DFT results

## Sc4GeTe3 [R-3m, rhombohedral], (01-18) surface plane
r2SCAN+rVV10 results
work function: 3.48 eV

## HgBi2 [P-3m1, trigonal], (0001) surface plane
r2SCAN meta-GGA results
work function: 3.94 eV

## Sc2GeS [R-3m, rhombohedral], (10-14) surface plane
r2SCAN meta-GGA results
work function: 4.01 eV

## Mn3Ni5 [Cmmm, orthorhombic], (221) surface plane
r2SCAN meta-GGA results
work function: 4.70 eV

## Fe3Al2Si3 [P-1, triclinic], (010) surface plane, treated as non-magnetic
r2SCAN meta-GGA results
work function: 4.79 eV

## hcp Gd, (0001) surface plane
r2SCAN meta-GGA results
work function: 3.65 eV
observed: work function 3.3 eV ((0001) face, 295 K, angle-resolved photoemission with synchrotron radiation)

## Mn4Al11 [P-1], (010) surface
r2SCAN meta-GGA results
work function: 4.32 eV

## Y4NiS3 [R-3m, rhombohedral], (01-18) surface plane
r2SCAN meta-GGA results
work function: 2.76 eV

## Ni3RhAl4 [P4/mmm, tetragonal], (111) surface plane, treated as non-magnetic
r2SCAN meta-GGA results
work function: 4.75 eV

## Hf4Se [I-42d, tetragonal], (101) surface plane
r2SCAN meta-GGA results
work function: 3.73 eV

## CaNiIn2 [Cmcm, orthorhombic], (170) surface plane, treated as non-magnetic
r2SCAN+rVV10 results
work function: 3.33 eV

## Ni6GaSi [Fm-3m, cubic], (110) surface plane
r2SCAN meta-GGA results
work function: 4.33 eV

## ScTiAs [P4/nmm, tetragonal], (001) surface plane
r2SCAN+rVV10 results
work function: 2.45 eV

## CoPt3Bi8 [P2/m, monoclinic], (10-4) surface plane, treated as non-magnetic
r2SCAN+rVV10 results
work function: 4.39 eV

## In3Te2 [R-3m, rhombohedral], (01-18) surface plane
r2SCAN+rVV10 results
work function: 4.35 eV

## Ba4GaO [Cmcm], (112) surface
r2SCAN meta-GGA results
work function: 2.16 eV

## Fe2CoAl [P4/nmm, tetragonal], (112) surface plane
r2SCAN meta-GGA results
work function: 4.75 eV

## Zr5Au3 [P4/mmm, tetragonal], (110) surface plane
r2SCAN meta-GGA results
work function: 3.76 eV

## Ti5Si3N [P6_3/mcm, hexagonal], (0001) surface plane
r2SCAN meta-GGA results
work function: 3.33 eV

## Tb5As4S [I4/m], (001) surface
r2SCAN meta-GGA results
work function: 3.39 eV

## Hf6C [R-3, rhombohedral], (2-1-13) surface plane
r2SCAN meta-GGA results
work function: 3.91 eV

## Ni2Rh [Immm, orthorhombic], (001) surface plane
r2SCAN meta-GGA results
work function: 4.54 eV

## Sc5Ag3 [P4/mmm, tetragonal], (104) surface plane
r2SCAN meta-GGA results
work function: 3.63 eV

## YFe4Al [F-43m, cubic], (110) surface plane
r2SCAN meta-GGA results
work function: 3.61 eV